First-principles data

At the r²SCAN level, La at the Y position in CuPt3Y2 (P63/mmc) (1/12 substitution) shows a lattice constant a of 5.505 Å, a lattice constant c of 8.318 Å, a mean distance from the doped site to its 16 nearest neighbours of 3.211 Å and a change in volume per atom of 0.691 %. At the HSE06 level, Sr at the La position in Al3LaO6 (C2/c) (1/4 substitution) shows a lattice constant a of 10.64 Å, a lattice constant b of 9.135 Å, a lattice constant c of 6.217 Å, a mean distance from the doped site to its 8 nearest neighbours of 2.672 Å and a change in volume per atom of 0.946 %. At the r²SCAN level, Nb substituting for Zr (site 1 of 2) in HfZr3O8 (C222) (1 in 12) shows a lattice constant a of 5.670 Å, a lattice constant b of 10.61 Å, a lattice constant c of 5.670 Å, a mean distance from the doped site to its 6 nearest neighbours of 2.060 Å and a change in volume per atom of -0.387 %. According to PBEsol, NiPdCo (P3m1) has a lattice constant a of 2.593 Å and a lattice constant c of 24.77 Å. At the r²SCAN level, SnPb6Se2Te5 (I4mm) shows a lattice constant a of 4.551 Å and a lattice constant c of 45.11 Å. At the HSE06 level, NbSc2LiO6 (R3) shows a lattice constant a of 5.271 Å and a lattice constant c of 14.41 Å. At the r²SCAN level, Hg4CdSeTe4 (Imm2) shows a lattice constant a of 4.605 Å, a lattice constant b of 4.607 Å, a lattice constant c of 32.26 Å, a density of 7.299 g/cm³, a mean distance to the nearest neighbour of 2.800 Å and a shortest distance between two atoms of 2.719 Å. According to r²SCAN, Au at the Ni position in L12 Ni3Ge (dopant: Au, 8.33%) has a lattice constant a of 3.589 Å, a mean distance from the doped site to its 12 nearest neighbours of 2.607 Å and a change in volume per atom of 4.846 %. At the r²SCAN level, Nb4Ba3KO12 (P4/mmm) shows a lattice constant a of 5.763 Å and a lattice constant c of 8.150 Å. At the r2SCAN+D3(BJ) level, ICl (iodine chloride) (Cm) shows a lattice constant a of 8.776 Å, a lattice constant b of 7.095 Å and a lattice constant c of 6.085 Å. According to r²SCAN, Ru2SrO6 (P-31m) has a lattice constant a of 5.267 Å and a lattice constant c of 5.109 Å. In experiments on it, a = 5.206, c = 5.235 Å (295 K, powder diffraction). According to r²SCAN, Sn at the Cd position in sphalerite-type cadmium telluride (1/16 substitution) has a lattice constant a of 6.599 Å, a mean distance from the doped site to its 4 nearest neighbours of 3.061 Å and a change in volume per atom of 1.921 %. At the r²SCAN level, Lu substituting for Y (next to 3 Bi, 2 Ga and 10 Y) in Y10Ga3Bi3 (P-62m) (1 in 20) shows a lattice constant a of 8.823 Å, a lattice constant c of 6.579 Å, a mean distance from the doped site to its 15 nearest neighbours of 3.642 Å and a change in volume per atom of -0.418 %. At the r²SCAN level, TaTiBa2O6 (Fm-3m) shows a lattice constant a of 8.099 Å. According to r²SCAN, Ru at the Rh position in ordered RhGa0.25Al0.75 (P4/mmm) (1/16 substitution) has a lattice constant a of 4.217 Å, a lattice constant c of 5.965 Å, a mean distance from the doped site to its 8 nearest neighbours of 2.563 Å and a change in volume per atom of -0.104 %. According to r²SCAN, SrZrPdTe3 (P21/m) has a lattice constant a of 8.152 Å, a lattice constant b of 4.179 Å and a lattice constant c of 10.47 Å. At the r²SCAN level, Se substituting for As in Ga3PAsSb (P-4m2) (1 in 4) shows a lattice constant a of 4.110 Å, a lattice constant c of 17.13 Å, a mean distance from the doped site to its 4 nearest neighbours of 2.567 Å and a change in volume per atom of 1.385 %. According to r²SCAN, Ga at the Zn position in ZnYGe (P63/mmc) (1/12 substitution) has a lattice constant a of 4.185 Å, a lattice constant c of 15.95 Å, a mean distance from the doped site to its 3 nearest neighbours of 2.488 Å and a change in volume per atom of 0.118 %. According to r²SCAN, As substituting for O (site 5 of 5) in BaTiO3 (C2221) (1 in 18) has a lattice constant a of 5.780 Å, a lattice constant b of 10.30 Å, a lattice constant c of 14.50 Å, a mean distance from the doped site to its 2 nearest neighbours of 2.483 Å and a change in volume per atom of 7.968 %. According to r²SCAN, Si substituting for Al (next to 8 Al, 1 Mo, 1 Ti and 2 W) in TiWMoAl9 (Fmm2) (1 in 27) has a lattice constant a of 5.349 Å, a lattice constant b of 8.364 Å, a lattice constant c of 16.07 Å, a mean distance from the doped site to its 12 nearest neighbours of 2.745 Å and a change in volume per atom of -0.352 %. At the r²SCAN level, In5P2As2Sb (Cm) shows a lattice constant a of 14.35 Å, a lattice constant b of 4.322 Å and a lattice constant c of 10.59 Å. At the r2SCAN+rVV10 level, P at the Te position (next to 3 Bi and 3 Ge) in hexagonal Ge2Bi2Te5 (1/20 substitution) shows a lattice constant a of 4.266 Å, a mean distance from the doped site to its 6 nearest neighbours of 2.847 Å and a change in volume per atom of -2.310 %. At the PBEsol level, CrScAs2 (R-3m) shows a lattice constant a of 3.757 Å, a lattice constant c of 17.23 Å, a density of 5.836 g/cm³, a mean distance to the nearest neighbour of 2.562 Å and a shortest distance between two atoms of 2.518 Å. At the r2SCAN+rVV10 level, Ta at the In position in InSiTe3 (P-31m) (1/6 substitution) shows a lattice constant a of 7.099 Å, a lattice constant c of 7.079 Å, a mean distance from the doped site to its 6 nearest neighbours of 2.821 Å and a change in volume per atom of -1.561 %. At the r²SCAN level, Ni substituting for Pb in rock-salt PbSe (Fm-3m) (1 in 16) shows a lattice constant a of 6.162 Å, a mean distance from the doped site to its 6 nearest neighbours of 3.021 Å and a change in volume per atom of -0.757 %. At the r²SCAN level, Zn at the Al position in Al2ZrSr3O9 (P-3m1) (1/4 substitution) shows a lattice constant a of 5.540 Å, a lattice constant c of 6.880 Å, a mean distance from the doped site to its 6 nearest neighbours of 1.991 Å and a change in volume per atom of 1.788 %. According to r²SCAN, Sc8B15C (P-6m2) has a lattice constant a of 6.232 Å and a lattice constant c of 7.061 Å. At the r²SCAN level, Se at the As position in chalcopyrite BeGeAs2 (1/20 substitution) shows a lattice constant a of 5.409 Å, a lattice constant c of 10.88 Å, a mean distance from the doped site to its 4 nearest neighbours of 2.423 Å and a change in volume per atom of 0.571 %. At the r²SCAN level, B at the Al position (site 2 of 4) in Al4GaIn3P8 (P3m1) (1/12 substitution) shows a lattice constant a of 3.943 Å, a lattice constant c of 26.08 Å, a mean distance from the doped site to its 4 nearest neighbours of 2.104 Å and a change in volume per atom of -1.940 %. According to r²SCAN, InCu4Yb (F-43m) has a lattice constant a of 7.154 Å. As measured, InCu4Yb (F-43m) has a = 7.157 Å (diffraction). According to r²SCAN, Te at the I position (6-fold site) in SnCs2BrI3 (Immm) (1/15 substitution) has a lattice constant a of 5.803 Å, a lattice constant b of 6.049 Å, a lattice constant c of 19.44 Å, a mean distance from the doped site to its 2 nearest neighbours of 2.849 Å and a change in volume per atom of -2.293 %. At the r²SCAN level, RuCu3Al4 (P4/mmm) shows a lattice constant a of 4.166 Å and a lattice constant c of 5.979 Å.